{"formula": "rhombohedral Ac2SH4", "sg": "R-3m", "xc": "SevenNet-0 (machine-learned potential)", "bulk modulus [GPa]": 73}
{"formula": "Nb4Ru5Pt", "sg": "C2/m", "xc": "GGA-PBEsol", "density of states within about 0.2 eV of the Fermi level [states/eV per atom]": 0.649, "shear modulus (Hill average) [GPa]": 99.72, "Young's modulus (Hill average) [GPa]": 265.6, "Poisson's ratio (Hill average)": 0.332, "longitudinal speed of sound in a polycrystal [km/s]": 5.819, "transverse speed of sound in a polycrystal [km/s]": 2.921}
{"formula": "Ir5Pd", "sg": "P4/mmm", "xc": "HSE", "formation energy [eV/atom]": 0.07}
{"formula": "cubic TiBaO3", "experiment": "volume 12.86 Å³/atom (diffraction)", "xc": "PBEsol+U", "volume [Å³/atom]": 12.5}
{"formula": "cubic Laves phase Co2Sc", "xc": "GGA-PBEsol", "magnetic moment [μB/atom]": 0.45}
{"formula": "CrRuP", "sg": "Pnma", "case": "+1.6% biaxial strain in the (001) plane", "xc": "SevenNet-l3i5 (machine-learned potential)", "energy relative to the unstrained cell [meV/atom]": 3.752, "mean in-plane stress, positive in tension [GPa]": 2.880}
{"formula": "USbBi", "sg": "P4/nmm", "xc": "GGA-PBEsol", "volume [Å³/atom]": 27.2}
{"formula": "Ba2FeO5", "sg": "I4mm", "case": "spins parallel", "xc": "LDA", "computed band gap [eV]": 0.00}
{"formula": "orthorhombic Ga2AlN3", "sg": "Cmc2_1", "xc": "PET-OMAD-S (machine-learned potential)", "volume [Å³/atom]": 11.1}
{"formula": "stannite-type ZnAg2GeSe4", "xc": "HSEsol", "computed band gap [eV]": 0.69}
{"formula": "tetragonal InPdCoHf", "sg": "P4/nmm", "xc": "GGA-PBEsol", "remark": "doubtful", "density of states within about 0.4 eV of the Fermi level [states/eV per atom]": 0.603, "spin polarisation near the Fermi level [%]": 1.15, "largest spin moment on one atom [μB]": 0.720}
{"formula": "tetragonal In2GeO2", "sg": "I4/mmm", "xc": "GGA-PBEsol", "density of states within about 0.2 eV of the Fermi level [states/eV per atom]": 0.415}
{"formula": "rhombohedral HfOI2", "sg": "R3m", "xc": "r²SCAN+rVV10", "onset of strong absorption (10 per μm) [eV]": 2.994, "reflectance at 589 nm [%]": 23.32, "refractive index at 589 nm": 2.863, "extinction coefficient at 589 nm": 0.115, "refractive index at 193 nm": 2.121, "extinction coefficient at 193 nm": 1.301}
{"formula": "cubic In3S4", "sg": "Fd-3m", "case": "+0.5% axial strain in the [001] direction", "xc": "PET-MAD-S 1.6 (machine-learned potential)", "energy relative to the unstrained cell [meV/atom]": 0.060, "uniaxial stress, positive in tension [GPa]": 0.167}
{"formula": "Cd4HgSe5", "sg": "I4/mmm", "xc": "GAM", "density of states within about 0.2 eV of the Fermi level [states/eV per atom]": 0.399}
{"formula": "tetragonal NiOs2W", "sg": "P4/mmm", "case": "cell parameters taken from WFe2Ni", "xc": "r²SCAN-L", "magnetic moment [μB/atom]": 0.00}
{"formula": "orthorhombic Pt3Pd2Co4Fe", "sg": "Pmm2", "xc": "GGA-PBEsol", "longest distance from Fe to its first shell of neighbours [Å]": 2.711}
{"formula": "trigonal AlCuF6", "sg": "P-3", "xc": "B1WC", "remark": "doubtful", "computed band gap [eV]": 3.06}
{"formula": "orthorhombic Ba3Si2Ge2", "sg": "Immm", "xc": "LDA", "formation energy [eV/atom]": -0.63}
{"formula": "tetragonal Mg4Y3Sr", "sg": "P4/mmm", "xc": "r²SCAN", "bulk modulus [GPa]": 37}
{"formula": "trigonal Pt2Co3", "sg": "P-3m1", "case": "under biaxial strain of -1.5% in the (0001) plane", "xc": "WC", "magnetic moment [μB/atom]": 1.07}
{"formula": "orthorhombic Co2AlNb", "sg": "Amm2", "case": "cell parameters taken from NbIrCo2", "xc": "LDA", "density of states within about 0.2 eV of the Fermi level [states/eV per atom]": 0.776}
{"formula": "Fe3Co2Ni7", "sg": "C2", "case": "+1% biaxial strain in the (001) plane", "xc": "mBEEF", "magnetic moment [μB/atom]": 1.45}
{"formula": "trigonal Nb2LiNaTe4", "sg": "P-3m1", "xc": "r²SCAN", "hole mass (harmonic mean over directions) [m_e]": 0.815, "shear modulus (Hill average) [GPa]": 33.87, "Young's modulus (Hill average) [GPa]": 83.65, "elastic constant C11 [GPa]": 107.0, "elastic constant C12 [GPa]": 29.95}
{"formula": "Ti4Ir3", "sg": "R-3", "xc": "GGA-PBEsol", "density [g/cm³]": 12.48, "mean distance to the nearest neighbour [Å]": 2.655, "lattice constant a [Å]": 11.53, "lattice constant c [Å]": 5.332, "mean distance from the Ir site to its 14 nearest neighbours [Å]": 2.845}
{"formula": "hexagonal TaTi2C", "sg": "P6_3/mmc", "case": "under 20 GPa pressure", "xc": "rev-vdW-DF2", "computed band gap [eV]": 0.00}
{"formula": "monoclinic Sc6PSb5", "sg": "C2/m", "xc": "BEEF-vdW", "density of states within about 0.4 eV of the Fermi level [states/eV per atom]": 0.219}
{"formula": "monoclinic AlPtW2Mo3Ti", "sg": "Pm", "xc": "HSE", "computed band gap [eV]": 0.00}
{"formula": "trigonal ordered MoSe0.25Te1.75", "sg": "P3m1", "xc": "vdW-DF2", "volume [Å³/atom]": 29.6}
{"formula": "gamma′-AlNi3", "sg": "Pm-3m", "experiment": "saturation moment per atom 0.0575 μB (L12)", "xc": "rMS-RPBEl", "magnetic moment [μB/atom]": 0.22}
{"formula": "F", "sg": "I4/m", "case": "at 8 GPa", "xc": "r²SCAN+D3(BJ)", "hole mass (harmonic mean over directions) [m_e]": 3.557}
{"formula": "monoclinic InB3P3As", "sg": "Cm", "case": "under 4 GPa pressure", "xc": "SevenNet-0 (machine-learned potential)", "volume [Å³/atom]": 14.3}